Computed values

| formula | symmetry | theory | volume [Å³/atom] | measured |
|---|---|---|---|---|
| tetragonal Mg2ZnMnO4 | I-42m | r2SCAN+U | 12.2 | - |
| hexagonal TmIr3B2 | P6/mmm | r²SCAN | 13.2 | - |
| orthorhombic Cu14ZnGe | Amm2 | r²SCAN | 11.8 | - |
| triclinic NH4SmHP3O10 | P-1 | r2SCAN+rVV10 | 10.5 | volume = 10.75 Å³/atom (diffraction) |
| tetragonal Hf2Co2Pt2ZnAl | P-4m2 | r²SCAN | 15.2 | - |
| orthorhombic Ni3RuSi2 | Pmc21 | r²SCAN | 11.4 | - |
| tetragonal Rb2PdH4 | P42/mnm | r²SCAN | 21.1 | volume = 20.60 Å³/atom (diffraction) |
| orthorhombic HfFeAl | Imma | r²SCAN | 15.7 | - |
| orthorhombic La2Fe2Ga | Immm | r²SCAN | 22.3 | - |
| trigonal BaScPd2Ga2 | P-3m1 | r²SCAN | 22.2 | - |
| trigonal La2PI2 | P-3m1 | r2SCAN+rVV10 | 35.3 | - |
| Ba6RhAs2Br3 | C2/m | r2SCAN+rVV10 | 36.7 | - |
| Li4YTaO6 | C2 | r²SCAN | 10.6 | - |
| cubic MnIn4 | Im-3m | r²SCAN | 24.2 | - |
| CaEu2OsO6 | P21/c | r²SCAN | 13.3 | - |
| monoclinic Ca3In2P4 | C2/c | r²SCAN | 25.1 | - |
| monoclinic BiFe6O2(PO4)6 | Pm | r2SCAN+U | 12.4 | - |
| monoclinic K2U2TiTe6 | C2/m | r2SCAN+rVV10 | 36.2 | - |
| rhombohedral Li2TlCrBr6 | R3 | r2SCAN+U+rVV10 | 26.5 | - |
| cubic Ca2AuP | Fm-3m | r²SCAN | 22.6 | - |
| tetragonal Ba2Pt4AgSn3 | P-4m2 | r²SCAN | 24.0 | - |
| Y2Pd2Ga | Immm | r²SCAN | 20.7 | - |
| hexagonal Ti4Ga3 | P63/m | r²SCAN | 16.0 | - |
| monoclinic Sc3Co4Ga2 | C2/m | r²SCAN | 16.0 | - |